DFT results

CrMo3O12 (Pm) by rev-vdW-DF2 → me* 1.45 m0
Mg2CdO3 (C2/m), -1.5% biaxial strain in the (100) plane by LDA → me* 0.28 m0
LuInAsCl, sheet by PBEsol → mean nearest-neighbour distance 2.773 Å, geometric thickness (center to center of the outermost atoms) 4.893 Å, lattice parameter a 3.917 Å, mean In-site bond distance (CN = 3) 2.890 Å
Rb2DyCuCl6 (Fm-3m) by PET-OMat-S (machine-learned potential) → volume per atom 28.1 A^3/atom
Cs2HfTiBr6 (P-3m1) by BLYP → calculated electronic band gap 0.00 eV
gamma-TiCu (P4/nmm), -1% biaxial strain in the (100) plane by PBEsol (remark: doubtful) → largest Ti–ligand distance in the first coordination shell 3.121 Å
TiW (Cmmm) by PBE → lowest ω_opt(Γ) (< 0 if imaginary) 148.2 cm^-1
Ni (Fm-3m) by WC+SOC → density of states N(E) averaged over approximately EF ± 0.2 eV 1.636 states/eV per atom, Fermi-surface average of vF 2.811 10⁵ m/s, maximum local spin moment 0.599 μ_B; vs expt.: ordered moment = 0.6 μB (for Ni, reduced to saturation at 0 K)
Mn2Co4HgGe (R-3m) by LDA → volume per atom 11.6 A^3/atom
SnBiSbTe4, atomically thin sheet, -1.5% biaxial strain in its plane by WC → conduction band minimum below the vacuum level 4.13 eV
cubic perovskite SrCoO3 by PBE → volume per atom 11.2 A^3/atom; vs expt.: volume = 11.23 Å³/atom (diffraction)
V2Mn2Co11Ge5 (R-3m) by PBE → lattice parameter a 4.062 Å, lattice constant c 49.68 Å
AgAlO2 (P63/mmc), +1% biaxial strain in the (0001) plane by PBE+D3(BJ) → strain energy per atom 2.492 meV/atom, average in-plane stress (σxx + σyy)/2 (tensile > 0) 3.428 GPa
HfSSe (C2/m) by r2SCAN+rVV10 → calculated electronic band gap 0.90 eV
In4GaSb5 (R3m), at 1.5 GPa by PET-OMat-S (machine-learned potential) → volume per atom 34.0 A^3/atom
Cs2Zn2Cl3Br3 (P-6m2), -1.2% biaxial strain in the (10-10) plane by PBE → lattice constant c 6.270 Å, crystal density 3.923 g/cc, mean nearest-neighbour distance 2.793 Å, minimum distance from Zn to its nearest neighbors 2.490 Å, largest Zn–ligand distance in the first coordination shell 2.651 Å, strain perpendicular to the (10-10) plane 0.720 %
ZrW3Si4 (Pmm2) by PBEsol → volume per atom 15.3 A^3/atom
Zn3InPAs2 (P-6m2) by RPBE → volume per atom 22.8 A^3/atom
Mo3Ni (Pm-3m) by LDA → calculated electronic band gap 0.00 eV
GeBiSbTe4 (Cm) by optB88-vdW → formation energy per atom -0.17 eV atom⁻¹
MgY2NiCd (Cmmm), on the lattice of MgY2NiCu by PBEsol → calculated electronic band gap 0.00 eV
Ge3Si3N8 (Cc), at 20 GPa by r2SCAN+D3(BJ) → me* 0.46 m0
Zn4Se3O (P-43m) by SevenNet-l3i5 (machine-learned potential) → volume per atom 20.4 A^3/atom
SrAl2HfO6 (P4/mmm), at 1.5 GPa by PBE → volume per atom 10.2 A^3/atom